Simulation summary

According to r²SCAN, Co₄PdSc₅ (#123) (remark: doubtful: the cells may be in different spin or electronic states, so their differences needn't come from the stated change) has a V/N of 15.5 A^3/atom.

According to GGA-PBEsol, In₂Ru (#70) (at 3 GPa) (remark: without LO-TO splitting) has a highest optical phonon frequency at Γ of 234 cm⁻¹.

According to PBEsol+DMFT, HfS₈Si₂Ti (#119) has a max. long-lived d moment (PM state) of 0.028 μ_B and a maximum equal-time d-shell moment of 1.473 μ_B.

According to r²SCAN, D022 NbPd₃ (#139) (-1.5% biaxial strain in the (110) plane) has a lowest ω_opt(Γ) (< 0 if imaginary) of 146.8 cm⁻¹.

At the GGA-PBEsol level, As₄Ga₄InP (#160) (at 2 GPa) shows a V/N of 22.6 A^3/atom.

According to r2SCAN+SOC, Au₅In (#155) has a computed band gap of 0.00 eV.

According to GGA-PBEsol, HfO₈Sn₃ (#10) (remark: without LO-TO splitting) has a highest optical phonon frequency at Γ of 754 cm⁻¹.

According to SCAN, CHf₂Sb (#194) has a density of electronic states g(E) within roughly 0.2 eV on either side of the Fermi level of 0.424 states/eV per atom.

According to SevenNet-0 (machine-learned potential), KLi₂Sb (#38) (remark: without LO-TO splitting) has a highest optical phonon frequency at Γ of 469 cm⁻¹.

As measured, HfO2 (P21/c) at ambient pressure has a shear modulus of 109.2 GPa (powder, sonic resonance at room temperature). As measured, HfO2 (monoclinic, P21/c) at ambient pressure has a Young's modulus of 240 GPa (298 K). As measured, HfO2 (phase not stated) at ambient pressure has a Poisson's ratio of 0.2. According to r²SCAN, monoclinic HfO₂ (#14) (at 6 GPa) has a shear modulus (VRH average) of 113.8 GPa, a Young's modulus (Voigt–Reuss–Hill average) of 286.9 GPa, a Voigt-Reuss-Hill Poisson ratio ν_VRH of 0.261, an aggregate compressional wave velocity VP of 5.766 km s⁻¹ and a polycrystalline shear wave velocity of 3.282 km s⁻¹.

According to SevenNet-l3i5 (machine-learned potential), Mg₄O₉Ta₂ (#176) has a shear modulus (VRH average) of 59.29 GPa, a Young's modulus (Voigt–Reuss–Hill average) of 152.6 GPa, a single-crystal elastic constant C11 of 254.4 GPa, a single-crystal elastic constant C12 of 113.9 GPa, a single-crystal elastic constant C13 of 55.16 GPa and a single-crystal elastic constant C33 of 164.5 GPa.

In the lab, CSi (cubic, F-43m) shows a smallest direct gap of 6.0 eV (300 K). At the r²SCAN level, CSi (#136) shows a computed smallest direct gap of 3.303 eV.

At the r²SCAN level, MgZr2Al (I4/mmm) shows a density of electronic states g(E) within roughly 0.2 eV on either side of the Fermi level of 0.898 states/eV per atom, an average band velocity magnitude at EF of 3.632 10⁵ m/s, a free-carrier plasma energy averaged over all directions of 4.142 eV, a free-carrier plasma energy in the ab plane of 4.699 eV, an ωp ∥ c of 2.705 eV and a direction-averaged ρλ of 11.43 10⁻¹⁶ Ω m².

According to HSE, delta-AuSn (+2.4% biaxial strain in the (0001) plane) has a lowest ω_opt(Γ) (< 0 if imaginary) of 41.57 cm⁻¹.

According to HSE, Nb4Ni (Fmmm) has a V/N of 16.3 A^3/atom.

At the HSE level, CrF₄ (#14) shows a maximum local spin moment of 1.725 μ_B.